Relaxed structures from a DFT study of Sc on Pb's site in PbTiO3 (P4mm)

They can include metastable forms and reference structures, such as a clean host or a free molecule. Learned potentials proposed many of the starting structures, and made any amorphous part.

A periodic cell (O36Pb11ScTi12, charge +1), relaxed in r2SCAN with forces of up to 0.15 eV/Å left:
60
Lattice="7.6846 -3.8423 4.4826 3.8423 7.6846 -4.4826 -3.8423 7.6846 4.4826" pbc="T T T"
Sc 3.815 7.66 -3.89
O 3.832 5.844 -2.825
Ti 5.783 5.749 -2.32
O 1.714 1.706 -0.587
O 1.906 5.771 -0.562
O 5.739 5.768 -0.563
O 1.923 9.612 -0.577
Pb -0.029 3.827 0.081
Pb 7.741 3.833 0.065
Pb 3.865 3.868 0.109
Pb -0.007 7.693 0.091
Pb 3.85 7.719 0.136
Pb 7.681 7.707 0.086
Pb -0.025 11.543 0.106
Pb 3.836 11.511 0.114
O 1.814 -0.016 1.637
O -0.014 1.822 1.626
O 9.689 3.842 1.649
O 5.807 -0.021 1.683
O 3.82 1.867 1.677
O 7.715 1.956 1.654
O 1.877 3.825 1.684
O 5.739 3.835 1.654
O 7.711 5.724 1.655
O -0.025 5.785 1.724
O 3.838 5.754 1.678
O 1.936 7.702 1.7
O 5.794 7.712 1.71
O -0.02 9.584 1.742
O 3.86 9.651 1.732
O 1.873 11.547 1.698
Ti 1.927 1.934 2.117
Ti 5.777 1.908 2.094
Ti 1.893 5.781 2.123
Ti 5.773 5.769 2.103
Ti 5.826 9.671 2.132
Ti 9.586 1.888 2.166
Ti 9.588 5.789 2.15
Ti 1.904 9.605 2.169
O 5.789 1.911 3.847
O 5.986 -2.128 3.859
O 1.903 1.9 3.872
O 1.931 5.803 3.879
O 5.793 5.76 3.857
O -2.128 5.957 3.883
O 1.916 9.596 3.926
O 6.038 9.868 3.871
Pb 3.869 3.851 4.46
Pb -0.028 7.658 4.559
Pb 3.822 7.651 4.558
O 3.852 1.92 6.034
O 1.933 3.853 6.036
O 3.858 5.763 6.044
O 5.742 3.843 6.071
O 5.777 0.001 6.191
O -0.003 5.778 6.213
O 5.78 7.685 6.214
Ti 5.724 1.973 6.62
Ti 1.985 5.722 6.597
Ti 5.729 5.708 6.636

A periodic cell (O36Pb11ScTi12, charge +1), relaxed in r2SCAN with forces of up to 0.15 eV/Å left:
60
Lattice="7.6846 -3.8423 4.4826 3.8423 7.6846 -4.4826 -3.8423 7.6846 4.4826" pbc="T T T"
Sc 3.807 7.492 -3.933
O 3.827 5.773 -2.788
Ti 5.793 5.713 -2.324
O 1.831 1.784 -0.621
O 1.867 5.728 -0.552
O 5.783 5.736 -0.569
O 1.979 9.573 -0.63
Pb 3.836 3.828 0.094
Pb 7.717 3.828 0.061
Pb -0.013 7.681 0.066
Pb 3.862 7.703 0.124
Pb 7.692 7.662 0.056
Pb -0.022 11.507 0.075
Pb 3.848 11.467 0.077
O -0.027 1.761 1.513
O 1.807 -0.066 1.605
O 5.781 -0.032 1.636
O 7.698 1.914 1.645
O 5.732 3.808 1.644
O 9.683 3.781 1.629
O 7.711 5.684 1.647
O 3.799 1.846 1.653
O 1.848 3.802 1.663
O 3.835 5.723 1.666
O -0.048 5.779 1.732
O 1.933 7.682 1.672
O 5.801 7.697 1.718
O -0.012 9.569 1.678
O 3.869 9.631 1.726
O 1.882 11.518 1.657
Ti 1.89 1.892 2.062
Ti 5.756 1.895 2.079
Ti 1.882 5.758 2.094
Ti 5.765 5.755 2.085
Ti 9.604 5.756 2.096
Ti 1.907 9.582 2.141
Ti 5.851 9.669 2.109
Ti 9.558 1.861 2.176
O 5.847 -2.064 3.84
O 1.823 1.874 3.817
O 5.783 1.884 3.833
O 5.771 5.731 3.841
O -2.263 6.015 3.848
O 6.155 9.93 3.835
O 1.945 5.787 3.852
O 1.886 9.571 3.896
Pb 3.855 3.861 4.427
Pb 7.63 -0.03 4.544
Pb 3.79 7.623 4.538
Pb -0.037 7.652 4.527
O 3.843 1.91 5.969
O 1.925 3.843 6.01
O 5.73 3.838 6.043
O 3.845 5.754 6.057
O 5.765 -0.016 6.188
O -0.015 5.752 6.16
O 5.776 7.67 6.162
Ti 5.694 1.982 6.595
Ti 1.946 5.726 6.574
Ti 5.74 5.723 6.596

A periodic cell (O69Pb22ScTi23, charge +1), relaxed in r2SCAN:
115
Lattice="-11.5269 3.8423 0 0 -11.5269 4.4826 -3.8423 7.6846 8.9651" pbc="T T T"
Sc -11.552 3.834 0.531
O -9.711 3.847 1.623
O -3.82 -1.869 1.696
O -9.638 0.035 1.68
O -5.804 0.015 1.678
O -1.82 0.002 1.673
O -3.811 1.88 1.679
O -11.527 2.025 1.664
O -7.711 1.981 1.663
Ti -9.623 -1.931 2.137
Ti -5.766 -1.907 2.124
Ti -9.59 1.926 2.148
Ti -5.766 1.936 2.106
Ti -1.927 -1.927 2.167
Ti -1.921 1.935 2.152
O -9.881 -6.033 3.857
O -5.722 -5.791 3.913
O -1.908 -5.737 3.902
O -9.608 -1.903 3.892
O -5.788 -1.923 3.883
O -1.911 -1.92 3.921
O -9.585 1.948 3.901
O -1.91 1.95 3.907
O -5.775 1.962 3.862
O -9.589 5.757 3.886
Pb -7.755 -7.69 4.534
Pb -11.511 -3.893 4.545
Pb -3.861 -7.656 4.573
Pb -7.662 -3.797 4.571
Pb -3.826 -3.832 4.582
Pb -11.502 0.011 4.589
Pb -7.673 0.041 4.59
Pb -3.837 0.03 4.612
Pb -3.849 3.844 4.59
Pb -11.499 3.877 4.635
Pb -7.65 3.889 4.654
O -5.727 -7.695 6.103
O -1.875 -7.72 6.117
O -11.525 -5.864 6.124
O -7.71 -5.815 6.114
O -3.826 -5.783 6.134
O -9.63 -3.872 6.126
O -5.779 -3.853 6.13
O -7.693 -1.95 6.121
O -11.509 -1.914 6.138
O -1.912 -3.841 6.171
O -3.845 -1.921 6.172
O -9.583 0.011 6.193
O -5.779 0.011 6.166
O -11.503 1.935 6.188
O -3.846 1.913 6.193
O -7.668 1.95 6.198
O -13.448 3.857 6.173
O -9.593 3.868 6.223
O -11.526 5.778 6.215
O -5.729 3.88 6.271
O -7.653 5.804 6.284
O -13.472 7.713 6.251
Ti -9.596 -5.755 6.614
Ti -5.77 -5.778 6.56
Ti -1.892 -5.768 6.577
Ti -9.608 -1.914 6.604
Ti -5.767 -1.905 6.597
Ti -1.902 -1.907 6.609
Ti -5.688 5.838 6.647
Ti -9.588 1.934 6.654
Ti -5.759 1.944 6.671
Ti -13.449 5.782 6.662
Ti -9.591 5.78 6.689
O -5.793 -5.799 8.312
O -13.411 -1.954 8.331
O -9.598 -1.942 8.363
O -5.801 -1.908 8.35
O -13.42 1.947 8.366
O -9.577 1.947 8.416
O -5.77 1.895 8.426
O -13.452 5.744 8.421
O -9.641 5.801 8.448
O -5.437 6.094 8.376
O -13.732 9.888 8.357
Pb -3.836 -3.848 8.919
Pb -11.54 -3.813 9.131
Pb -7.694 -3.843 9.077
Pb -11.508 -0.022 9.075
Pb -7.655 -0.042 9.122
Pb -3.844 0.007 9.058
Pb -11.553 3.809 9.107
Pb -7.708 3.794 9.107
Pb -3.833 3.892 9.068
Pb -11.497 7.643 9.081
Pb -7.626 7.692 9.055
O -3.839 -5.736 10.51
O -5.73 -3.85 10.502
O -3.84 -1.942 10.505
O -13.457 -0.002 10.503
O -5.728 3.877 10.645
O -11.54 5.774 10.647
O -9.618 -3.838 10.685
O -7.65 -1.963 10.73
O -11.541 -1.891 10.726
O -9.566 -0.011 10.681
O -5.745 -0.027 10.74
O -11.533 1.9 10.725
O -7.666 1.947 10.652
O -3.841 1.928 10.654
O -13.466 3.817 10.719
O -9.586 3.846 10.662
Ti -5.694 -1.996 11.101
Ti -13.507 -1.86 11.104
Ti -13.509 1.86 11.085
Ti -9.613 1.904 11.121
Ti -5.744 1.906 11.112
Ti -9.594 -1.93 11.152
O -5.466 -2.237 12.837
O -9.592 -1.935 12.905

A periodic cell (O69Pb22ScTi23, charge +1), relaxed in r2SCAN:
115
Lattice="-11.5269 3.8423 0 0 -11.5269 4.4826 -3.8423 7.6846 8.9651" pbc="T T T"
Sc -11.54 3.729 0.551
O -9.708 3.821 1.641
O -3.829 -1.88 1.703
O -9.635 0.033 1.691
O -5.801 0.013 1.68
O -1.827 -0.022 1.665
O -3.812 1.875 1.68
O -11.53 1.995 1.719
O -7.707 1.965 1.674
Ti -9.622 -1.928 2.137
Ti -5.772 -1.91 2.128
Ti -5.763 1.935 2.117
Ti -1.914 1.927 2.125
Ti -1.95 -1.937 2.193
Ti -9.576 1.916 2.185
O -9.784 -5.964 3.86
O -5.754 -5.793 3.905
O -1.923 -5.751 3.898
O -9.607 -1.913 3.892
O -5.794 -1.924 3.886
O -1.945 -1.921 3.946
O -9.565 1.94 3.937
O -1.888 1.944 3.881
O -5.772 1.959 3.873
O -9.624 5.755 3.876
Pb -7.75 -7.683 4.542
Pb -11.516 -3.903 4.531
Pb -3.857 -7.672 4.569
Pb -7.676 -3.815 4.573
Pb -3.842 -3.837 4.587
Pb -11.514 0.004 4.596
Pb -7.673 0.033 4.598
Pb -3.848 0.03 4.617
Pb -11.514 3.895 4.638
Pb -3.849 3.853 4.587
Pb -7.651 3.894 4.66
O -5.735 -7.7 6.111
O -1.87 -7.721 6.122
O -11.525 -5.893 6.071
O -7.718 -5.825 6.123
O -3.834 -5.789 6.142
O -9.644 -3.876 6.133
O -5.787 -3.859 6.14
O -7.7 -1.951 6.132
O -11.515 -1.914 6.128
O -1.921 -3.845 6.168
O -3.857 -1.925 6.172
O -9.586 0.008 6.192
O -5.781 0.013 6.174
O -11.513 1.931 6.186
O -3.85 1.919 6.19
O -7.669 1.957 6.201
O -13.457 3.863 6.18
O -9.602 3.875 6.22
O -11.54 5.785 6.215
O -5.73 3.889 6.27
O -7.658 5.805 6.293
O -13.49 7.728 6.264
Ti -9.611 -5.762 6.603
Ti -5.774 -5.783 6.571
Ti -1.9 -5.77 6.576
Ti -9.617 -1.92 6.602
Ti -5.777 -1.908 6.599
Ti -1.913 -1.905 6.6
Ti -9.597 1.934 6.64
Ti -5.687 5.852 6.646
Ti -5.762 1.954 6.669
Ti -13.458 5.792 6.668
Ti -9.597 5.785 6.686
O -5.795 -5.804 8.323
O -13.414 -1.956 8.331
O -9.618 -1.944 8.361
O -5.801 -1.91 8.354
O -13.435 1.941 8.358
O -9.584 1.949 8.403
O -5.769 1.915 8.426
O -13.466 5.756 8.426
O -9.654 5.806 8.444
O -5.394 6.112 8.371
O -13.813 9.939 8.358
Pb -3.847 -3.823 8.927
Pb -11.557 -3.808 9.133
Pb -7.705 -3.837 9.076
Pb -11.524 -0.016 9.065
Pb -7.676 -0.033 9.1
Pb -3.851 0.009 9.056
Pb -11.555 3.816 9.089
Pb -7.724 3.791 9.102
Pb -3.839 3.877 9.081
Pb -11.495 7.652 9.085
Pb -7.638 7.701 9.052
O -3.847 -5.726 10.492
O -5.746 -3.839 10.512
O -3.851 -1.927 10.542
O -13.467 0.008 10.506
O -7.682 1.949 10.645
O -11.542 5.781 10.643
O -9.626 -3.836 10.678
O -7.676 -1.952 10.685
O -11.56 -1.886 10.746
O -9.582 -0.007 10.668
O -5.765 -0.017 10.707
O -11.538 1.903 10.688
O -3.849 1.926 10.658
O -13.461 3.829 10.694
O -9.601 3.847 10.653
O -5.744 3.873 10.653
Ti -5.726 -1.968 11.093
Ti -9.612 -1.926 11.142
Ti -13.529 -1.841 11.113
Ti -13.501 1.88 11.079
Ti -9.624 1.904 11.111
Ti -5.757 1.91 11.108
O -5.594 -2.143 12.839
O -9.578 -1.937 12.895

A periodic cell (O36Pb11ScTi12, charge +1), relaxed in HSE06:
60
Lattice="7.6846 -3.8423 4.4826 3.8423 7.6846 -4.4826 -3.8423 7.6846 4.4826" pbc="T T T"
Sc 3.812 7.656 -3.865
O 3.828 5.848 -2.828
Ti 5.782 5.746 -2.321
O 1.713 1.707 -0.624
O 1.903 5.772 -0.593
O 5.741 5.767 -0.603
O 1.924 9.611 -0.613
Pb -0.025 3.83 0.126
Pb 7.736 3.833 0.102
Pb 3.867 3.871 0.142
Pb -0.005 7.697 0.129
Pb 7.677 7.708 0.125
Pb -0.025 11.539 0.148
Pb 3.851 7.718 0.179
Pb 3.841 11.509 0.151
O 1.805 -0.02 1.627
O -0.017 1.814 1.621
O 5.737 3.833 1.65
O 9.694 3.839 1.644
O 5.809 -0.02 1.68
O 3.818 1.869 1.669
O 7.713 1.955 1.656
O 1.881 3.823 1.68
O 7.71 5.721 1.656
O -0.024 5.79 1.723
O 3.84 5.753 1.673
O 1.937 7.702 1.698
O 5.796 7.711 1.711
O -0.02 9.582 1.741
O 3.863 9.654 1.732
O 1.873 11.546 1.694
Ti 1.926 1.929 2.114
Ti 5.775 1.908 2.101
Ti 1.895 5.78 2.129
Ti 5.773 5.768 2.113
Ti 5.834 9.675 2.131
Ti 9.582 1.889 2.174
Ti 9.587 5.788 2.152
Ti 1.905 9.604 2.174
O 5.987 -2.127 3.826
O 1.903 1.9 3.831
O 5.789 1.91 3.815
O 1.932 5.798 3.846
O 5.791 5.759 3.826
O -2.132 5.958 3.847
O 6.046 9.875 3.831
O 1.915 9.594 3.891
Pb 3.869 3.854 4.485
Pb -0.025 7.66 4.6
Pb 3.819 7.653 4.597
O 3.855 1.923 6.029
O 1.937 3.856 6.032
O 3.858 5.764 6.044
O 5.74 3.843 6.069
O 5.774 -0.002 6.19
O -0.005 5.776 6.21
O 5.775 7.687 6.215
Ti 5.725 1.975 6.624
Ti 1.985 5.724 6.604
Ti 5.729 5.71 6.639

A periodic cell (O36Pb11ScTi12, net moment 1 μB), relaxed in HSE06 with forces of up to 0.12 eV/Å left:
60
Lattice="7.6846 -3.8423 4.4826 3.8423 7.6846 -4.4826 -3.8423 7.6846 4.4826" pbc="T T T"
Sc 3.793 7.663 -3.87
O 3.774 5.856 -2.835
Ti 5.759 5.763 -2.233
O 1.683 1.71 -0.645
O 1.898 5.778 -0.597
O 1.918 9.61 -0.609
O 5.737 5.775 -0.44
Pb -0.023 3.826 0.116
Pb 3.891 3.896 0.127
Pb 7.714 3.863 0.081
Pb -0.002 7.703 0.125
Pb 7.654 7.687 0.108
Pb 3.869 7.703 0.171
Pb -0.008 11.544 0.177
Pb 3.826 11.52 0.187
O 1.797 0.037 1.597
O -0.029 1.835 1.617
O 7.714 1.966 1.633
O 9.678 3.857 1.648
O 5.837 -0.014 1.67
O 3.829 1.879 1.662
O 1.877 3.83 1.66
O 5.743 3.83 1.654
O 7.72 5.728 1.657
O -0.033 5.792 1.719
O 3.832 5.754 1.683
O 1.934 7.693 1.681
O 5.808 7.719 1.717
O -0.036 9.561 1.738
O 3.886 9.634 1.747
O 1.883 11.473 1.679
Ti 1.924 1.92 2.1
Ti 5.783 1.903 2.088
Ti 1.889 5.78 2.118
Ti 5.777 5.772 2.078
Ti 5.845 9.684 2.129
Ti 9.582 1.902 2.165
Ti 9.59 5.793 2.156
Ti 1.907 9.613 2.168
O 5.999 -2.146 3.812
O 1.915 1.884 3.819
O 5.799 1.904 3.802
O 1.934 5.798 3.835
O 5.799 5.756 3.799
O -2.141 5.961 3.841
O 6.072 9.914 3.824
O 1.915 9.6 3.891
Pb 3.872 3.852 4.461
Pb -0.038 7.647 4.625
Pb 3.824 7.657 4.583
O 3.86 1.91 6.012
O 1.969 3.839 6.008
O 3.863 5.758 6
O 5.729 3.835 6.053
O 5.774 0 6.189
O 0.078 5.76 6.197
O 5.759 7.683 6.212
Ti 5.719 1.973 6.614
Ti 1.974 5.718 6.585
Ti 5.716 5.71 6.62

A periodic cell (O36Pb11ScTi12, charge +1), relaxed in DD-RSH-CAM:
60
Lattice="7.6846 -3.8423 4.4826 3.8423 7.6846 -4.4826 -3.8423 7.6846 4.4826" pbc="T T T"
Sc 3.812 7.656 -3.857
O 3.827 5.849 -2.832
Ti 5.781 5.746 -2.325
O 1.716 1.708 -0.636
O 1.904 5.772 -0.61
O 5.74 5.767 -0.619
O 1.925 9.61 -0.631
Pb -0.024 3.832 0.139
Pb 7.735 3.833 0.119
Pb -0.005 7.697 0.144
Pb 7.674 7.712 0.143
Pb 3.87 3.875 0.158
Pb 3.85 7.718 0.191
Pb -0.024 11.537 0.163
Pb 3.844 11.504 0.168
O 1.804 -0.02 1.623
O -0.016 1.813 1.616
O 5.738 3.834 1.65
O 9.695 3.839 1.639
O 5.808 -0.021 1.679
O 3.818 1.872 1.669
O 7.712 1.954 1.66
O 1.883 3.823 1.682
O 7.71 5.724 1.66
O -0.022 5.791 1.722
O 3.841 5.755 1.672
O 1.938 7.702 1.699
O 5.796 7.712 1.709
O -0.019 9.582 1.74
O 3.863 9.652 1.73
O 1.875 11.545 1.696
Ti 1.926 1.929 2.11
Ti 5.774 1.908 2.1
Ti 1.896 5.78 2.128
Ti 5.774 5.768 2.112
Ti 9.587 5.788 2.147
Ti 5.834 9.674 2.132
Ti 9.581 1.889 2.17
Ti 1.904 9.603 2.174
O 5.983 -2.125 3.813
O 1.905 1.901 3.815
O 5.784 1.911 3.802
O 1.935 5.797 3.833
O 5.788 5.756 3.814
O -2.129 5.957 3.833
O 6.043 9.873 3.82
O 1.915 9.594 3.878
Pb 3.869 3.854 4.503
Pb 3.815 7.649 4.615
Pb -0.026 7.661 4.614
O 3.855 1.925 6.036
O 1.937 3.855 6.039
O 5.741 3.844 6.074
O 3.856 5.763 6.051
O 5.774 -0.002 6.189
O -0.006 5.774 6.208
O 5.775 7.687 6.215
Ti 5.727 1.975 6.622
Ti 1.982 5.724 6.604
Ti 5.729 5.71 6.638

A periodic cell (O36Pb11ScTi12, net moment 1 μB), relaxed in DD-RSH-CAM:
60
Lattice="7.6846 -3.8423 4.4826 3.8423 7.6846 -4.4826 -3.8423 7.6846 4.4826" pbc="T T T"
Sc 3.791 7.66 -3.858
O 3.771 5.856 -2.837
Ti 5.757 5.767 -2.218
O 1.688 1.718 -0.66
O 1.903 5.778 -0.612
O 1.919 9.604 -0.625
O 5.736 5.771 -0.424
Pb -0.025 3.824 0.131
Pb 3.895 3.892 0.147
Pb 7.72 3.859 0.107
Pb -0.007 7.706 0.134
Pb 7.653 7.699 0.132
Pb 3.869 7.71 0.194
Pb -0.001 11.549 0.19
Pb 3.823 11.523 0.211
O 1.796 0.041 1.596
O -0.032 1.835 1.614
O 7.714 1.962 1.638
O 5.743 3.826 1.645
O 9.677 3.859 1.649
O 5.84 -0.014 1.668
O 3.827 1.872 1.664
O 1.875 3.831 1.659
O 7.721 5.731 1.651
O -0.03 5.793 1.712
O 3.827 5.755 1.671
O 1.932 7.694 1.681
O 5.81 7.722 1.708
O -0.034 9.562 1.73
O 3.885 9.638 1.746
O 1.883 11.47 1.68
Ti 1.924 1.924 2.098
Ti 5.78 1.903 2.087
Ti 1.89 5.779 2.118
Ti 5.775 5.771 2.056
Ti 5.846 9.684 2.134
Ti 9.581 1.899 2.162
Ti 9.589 5.797 2.153
Ti 1.906 9.609 2.17
O 5.997 -2.146 3.803
O 1.916 1.878 3.805
O 5.794 1.906 3.789
O 5.788 5.75 3.767
O 1.943 5.797 3.821
O -2.136 5.957 3.823
O 6.068 9.915 3.816
O 1.917 9.601 3.881
Pb 3.874 3.852 4.473
Pb -0.046 7.638 4.641
Pb 3.82 7.649 4.597
O 3.861 1.915 6.019
O 1.972 3.838 6.014
O 3.864 5.757 6.002
O 5.73 3.836 6.053
O 5.773 0.003 6.188
O 0.082 5.758 6.195
O 5.76 7.684 6.208
Ti 5.722 1.974 6.61
Ti 1.977 5.716 6.586
Ti 5.719 5.71 6.617
